{"compound": "Ni₂Pt₂GeSi₃", "space_group": "Pm", "method": "PBEsol", "density of states within about 0.4 eV of the Fermi energy [states/eV per atom]": 0.259}
{"compound": "LiFeAs", "space_group": "P4/nmm", "method": "revPBE", "density of states within about 0.2 eV of the Fermi energy [states/eV per atom]": 0.602, "spin polarization near the Fermi level [%]": -52.66, "highest spin magnetic moment among all atomic sites [μ_B]": 0.496}
{"compound": "ZrTiPTe₂", "space_group": "R3m", "method": "PBE+D3(BJ)", "density of states within about 0.2 eV of the Fermi energy [states/eV per atom]": 0.445}
{"compound": "Zn₆SeSTe₄", "space_group": "C222", "method": "PBE", "effective mass of electrons [mₑ]": 0.09}
{"compound": "thallium indium disulfide", "space_group": "I222", "method": "optB86b-vdW", "remark": "doubtful: the cell and its end members may not have kept one structure", "mixing enthalpy with respect to I4/mcm TlS and I4/mcm InS [meV atom⁻¹]": 1.028}
{"compound": "BiSbSe₂Te", "space_group": "R3m", "experimental value": "BiSbSe2Te (alloy, R-3m): band gap 0.16 eV (300 K, onset of infrared transmittance)", "method": "HSE06", "calculated E_g^dir [eV]": 0.941}
{"compound": "Zn₂PBr", "space_group": "R3m", "system": "2D form, 3-layer slab", "method": "PET-OMAD-S+D3(BJ) (machine-learned potential)", "cleaving energy [J/m2]": 0.46}
{"compound": "ordered Mg₀.₂Zn₀.₈S", "system": "thin film exposing the (112̄0) face, ~8 Å thick, indexed on the ordered crystal's axes, outermost S replaced by O", "method": "PBE", "average nearest-neighbor distance [Å]": 2.044, "thickness t measured between outermost atomic centres [Å]": 4.721, "nearest-neighbor distance between a substituted site and the rest of the film [Å]": 1.924}